Calculated properties

Q: What does r²SCAN give for ErAlO3 [Pnma]?
A: The atomic volume is 10.0 Å³ per atom.

Task: estimate the HSE result for Cd2SbI [I-42d].
Answer: calculated E_g 1.45 eV

Q: What does r²SCAN give for monoclinic SrTi3O7 [Cm]?
A: The formation energy per atom is -3.35 eV/atom.

Task: estimate the r²SCAN result for monoclinic CsAsSe2 [P21/c].
Answer: formation energy per atom -0.75 eV/atom

Task: estimate the r²SCAN result for a trigonal Nb5WOs2(20-21) slab [P3121].
Answer: surface formation energy 3.09 J/m^2

Q: What does r²SCAN give for a neutral O vacancy defect (VO) in cubic Ba2ZrTaO6 [Fm-3m] (O-rich regime)?
A: The formation energy is 7.05 eV.

Q: What does r²SCAN give for a tetragonal UAu2Al2(112) slab [P4/nmm] (remark: on (112), with the saddle 0.13 eV below the gas)?
A: The r²SCAN barrier height E_b for dissociative chemisorption of gaseous NH3 is 0.00 eV.

Task: estimate the r²SCAN result for monoclinic Na5Au3Hf4O12 [C2/m].
Answer: atomic volume 13.4 Å³ per atom

Task: estimate the HSEsol result for gahnite (zinc aluminate).
Answer: atomic volume 9.2 Å³ per atom
Experimentally, it has a volume of 9.44 Å³/atom (diffraction).

Task: estimate the r²SCAN result for monoclinic BaNbReO7 [P21].
Answer: atomic volume 16.1 Å³ per atom

Task: estimate the r²SCAN result for an orthorhombic SrRhSn4(010) slab [Cmcm].
Answer: surface formation energy 0.46 J/m^2

Task: estimate the r2SCAN+rVV10 result for orthorhombic AgMg2ZnGaTe5 [C2221].
Answer: atomic volume 31.0 Å³ per atom

Task: estimate the r²SCAN result for cubic Ni7Pt24Bi [Pm-3m] (remark: the magnetic order is undecided).
Answer: total magnetic moment per atom 0.16 μB/atom

Task: estimate the r2SCAN+rVV10 result for monoclinic Zr2N2Te [C2/c] (elements: metals) (remark: another defect is cheaper).
Answer: lowest E_f (antisite pair) 11.25 eV

Task: estimate the GGA-PBEsol result for the (10-11) surface of C14 HfAl2 [P63/mmc].
Answer: surface formation energy 1.87 J/m^2

Task: estimate the RPA, on RPBE's structures result for a trigonal NiCuSb2(10-10) slab [P-3m1] (sites: 1).
Answer: RPA adsorption energy of F 0.21 eV

Task: estimate the r²SCAN result for the (110) surface of BaPdSe2 [Cmcm].
Answer: ionisation energy 3.67 eV

Q: What does r²SCAN give for tetragonal Zr2ZnGa5 [I4/mmm]?
A: The atomic volume is 16.8 Å³ per atom.

Q: What does r2SCAN+U give for tetragonal Ge2VO6 [P42/mnm]?
A: The formation energy per atom is -2.10 eV/atom.

Task: estimate the r2SCAN, from the Fermi surface result for B2 RhBe.
Answer: average plasma frequency 8.86 eV

Q: What does r²SCAN give for trigonal Ti3Si2B2 [P-3m1]?
A: The atomic volume is 12.4 Å³ per atom.

Q: What does r²SCAN give for a monoclinic Ta12MoO33(40-3) slab [C2] (remark: may be polar)?
A: The surface formation energy is 1.30 J/m^2.

Task: estimate the r²SCAN result for trigonal CsSiC3 [P-3m1].
Answer: total magnetic moment per atom 0.00 μB/atom

Q: What does r²SCAN give for tetragonal Pr2Y3Pt3 [P-421c]?
A: The formation energy per atom is -0.99 eV/atom.

Task: estimate the r²SCAN result for the (10-17) surface of PbScS2 [R-3m].
Answer: work function φ 4.02 eV

Task: estimate the r2SCAN+rVV10 result for Ba4PdSe3 [P-6m2].
Answer: shear modulus 20 GPa and elastic modulus 50 GPa

Task: estimate the r2SCAN+rVV10 result for orthorhombic PaVO5 [Pnma].
Answer: mass density 4.35 g cm⁻³, energy relative to the most stable decomposition products 29 meV/atom and cohesive energy of the solid 6.89 eV/atom

Q: What does the study of adsorption in BEEF-vdW (on RPBE's structures) give for an orthorhombic NiPdSi(210) slab [Pnma] (slab: large)?
A: The BEEF-vdW ensemble spread of the C* binding energy is 0.38 eV, the BEEF-vdW ensemble spread of the O* binding energy is 0.17 eV and the BEEF-vdW ensemble uncertainty in the adsorption energy difference between C and O is 0.43 eV.

Task: estimate the r2SCAN+rVV10 result for a tetragonal Ba2InBi2F(111) slab [P42/mcm].
Answer: surface formation energy 0.61 J/m^2

Task: estimate the r²SCAN result for cubic ErOs [Pm-3m].
Answer: incompressibility 149 GPa

Task: estimate the r2SCAN+U+rVV10 result for trigonal LiVF6 [P-31c].
Answer: atomic volume 12.3 Å³ per atom

Q: What does r²SCAN give for hexagonal LaHf2N3 [P63/mmc]?
A: The formation energy per atom is -1.75 eV/atom.